First-principles data

1. monoclinic Cu1 Fe1 O6 Sc2 (space group Cm, no. 8): r2SCAN+U formation energy -2.5 eV/atom
2. monoclinic Be1 F6 Mn1 (space group Cc, no. 9): r2SCAN+U formation energy -2.8 eV/atom
3. triclinic Ca1 Ga2 Te6 W1 (space group P1, no. 1): r²SCAN formation energy -0.5 eV/atom
4. triclinic ordered Sb₂Se₂.₅S₀.₅ (space group P1̄, no. 2): r2SCAN+rVV10 formation energy -0.3 eV/atom
5. monoclinic Mn3 P4 Ru1 Ti1 (space group C2/m, no. 12): r2SCAN+rVV10 formation energy -0.7 eV/atom
6. monoclinic ordered Bi₂Te₀.₅S₂.₅ (space group P2₁/m, no. 11): r2SCAN+rVV10 formation energy -0.4 eV/atom
7. Ti4MnCo3 (space group Im-3m): r²SCAN formation energy -0.3 eV/atom
8. cubic dicalcium silicide: r²SCAN formation energy -0.5 eV/atom [lab value: Ca2Si (Pnma): formation enthalpy = -168 kJ/mol (powder, 298 K, Knudsen effusion mass spectrometry and microbalance)]
9. trigonal Mg1 Mn1 Se6 Ta2 (space group P3, no. 143): r2SCAN+rVV10 formation energy -1.0 eV/atom
10. tetragonal As1 Cu1 In2 S2 (space group I4̄m2, no. 119): r²SCAN formation energy -0.5 eV/atom
11. orthorhombic In3 O10 W2 (space group I222, no. 23): r²SCAN formation energy -2.0 eV/atom
12. orthorhombic Al1 N4 Ta1 Ti1 (space group Imma, no. 74): r²SCAN formation energy -1.4 eV/atom
13. triclinic Fe2 S2 Se1 (space group P1, no. 1): r2SCAN+rVV10 formation energy -0.3 eV/atom
14. monoclinic Co2 F6 Li1 (space group C2, no. 5): r2SCAN+U formation energy -2.5 eV/atom
15. monoclinic ruthenium(III) oxide (space group C2/c, no. 15): r²SCAN formation energy -0.9 eV/atom
16. monoclinic Nb1 O8 Ta2 (space group C2, no. 5): r²SCAN formation energy -2.8 eV/atom
17. triclinic O1 S1 Te1 (space group P1̄, no. 2): r2SCAN+rVV10 formation energy -0.5 eV/atom
18. TiSiOF6 (space group P1): r2SCAN+rVV10 formation energy -3.5 eV/atom
19. hexagonal C4 Cr1 Sc3 (space group P6₃/mmc, no. 194): r²SCAN formation energy -0.4 eV/atom
20. monoclinic In14 Mg4 Sb17 (space group Cm, no. 8): r²SCAN formation energy -0.3 eV/atom
21. monoclinic B5 C2 (space group P2₁/c, no. 14): r²SCAN formation energy -0.1 eV/atom
22. tetragonal La1 Mn2 Si2 (space group I4/mmm, no. 139): r²SCAN formation energy -0.6 eV/atom
23. Cs5Au5HgBi4 (space group P2/m): r²SCAN formation energy -0.4 eV/atom
24. rhombohedral Hf1 Ir1 Si1 Te6 (space group R3̄m, no. 166): r2SCAN+rVV10 formation energy -0.4 eV/atom